{"formula": "ordered Al0.5Ga1.5O3", "sg": "Cm, No. 8", "case": "-1% biaxial strain in the (010) plane", "xc": "DFT-PBE", "electron effective mass [m_e]": 0.27}
{"formula": "Mo", "sg": "Fm-3m, No. 225", "measured": "Mo (Im-3m): density 10220 kg/m³ (>99% pure)", "xc": "DFT-PBE", "density [g/cm³]": 9.953, "average nearest-neighbour interatomic distance [Å]": 2.829, "lattice constant a [Å]": 4.001, "smallest separation between any molybdenum atom and another atom [Å]": 2.829}
{"formula": "Al1 As2 Ga5 N4", "sg": "P3m1, No. 156", "xc": "DFT-r2SCAN", "cell volume per atom [Å³ per atom]": 14.7}
{"formula": "Br1 O2 Ta1", "sg": "P4/mmm, No. 123", "xc": "GW (G0W0 from PBE)", "computed bandgap [eV]": 2.13}
{"formula": "2H-WSe2", "sg": "P63/mmc", "measured": "highest zone-centre phonon 310 cm⁻¹ (resonant Raman scattering)", "xc": "DFT (LDA)", "remark": "without LO-TO splitting", "top zone-centre optical mode [1/cm]": 309}
{"formula": "ZnV2O6", "sg": "C2", "xc": "DFT-r2SCAN", "hole effective mass m_h* harmonically averaged over directions [m_e]": 2.479}
{"formula": "rock-salt InAs", "sg": "Fm-3m", "case": "+1.6% biaxial strain in the (111) plane, other dimensions held", "xc": "SevenNet-l3i5 (machine-learned potential)", "lowest optical phonon frequency at Γ (imaginary shown as negative) [1/cm]": 27.84}
{"formula": "O5 Sn1 W1", "sg": "Amm2, No. 38", "xc": "DFT (LDA)", "remark": "doubtful: it includes the strain energy of another functional's geometry", "formation energy from the elements [eV atom⁻¹]": -2.12}
{"formula": "Cu2 Ga1 O4 Sc1", "sg": "P-3m1, No. 164", "xc": "DFT-r2SCAN", "remark": "doubtful", "hole effective mass m_h* harmonically averaged over directions [m_e]": 1.290}
{"formula": "Au3 Rb1 Se2", "sg": "P-3m1, No. 164", "case": "+3.6% biaxial strain in the (0001) plane", "xc": "DFT-PBEsol", "lowest optical phonon frequency at Γ (imaginary shown as negative) [1/cm]": 33.16, "mean clamped-ion dielectric constant": 6.885, "polarization-averaged long-wavelength refractive index": 2.624}
{"formula": "fluorite CdF2", "sg": "Fm-3m, No. 225", "case": "-3.6% biaxial strain in the (001) plane, other dimensions held", "xc": "WC", "remark": "doubtful: it includes the strain energy of another functional's geometry", "energy difference ΔE with respect to the unstrained lattice [meV per atom]": 28.66}
{"formula": "D1a MoNi4", "xc": "DFT (LDA)", "DOS within ~0.2 eV of E_F [states/eV per atom]": 1.013}
{"formula": "Al3 C6 Nb4", "sg": "P63/mmc, No. 194", "xc": "MACE-MPA-0 (machine-learned potential)", "cell volume per atom [Å³ per atom]": 11.4}
{"formula": "Mo3 S3 Se5 W1", "sg": "P3m1, No. 156", "case": "+4.5% shear strain between [0001] and [1-100]", "xc": "PBE+D3(BJ)", "computed bandgap [eV]": 0.24}
{"formula": "CeB6", "sg": "Pm-3m", "measured": "density 4.7538 g/cm³ (CaB6 type, single crystal, slightly off-stoichiometric, mean Ce0.99B6 or CeB5.84), a = 4.13 Å (D2_1 (CaB6 type))", "xc": "DFT-PBE", "density [g/cm³]": 4.877, "average nearest-neighbour interatomic distance [Å]": 1.834, "lattice constant a [Å]": 4.117, "mean distance between the cerium site and the 24 closest atoms [Å]": 3.024}
{"formula": "B1 In3 N6 Y2", "sg": "Cm, No. 8", "xc": "DFT-PBE", "computed bandgap [eV]": 0.38}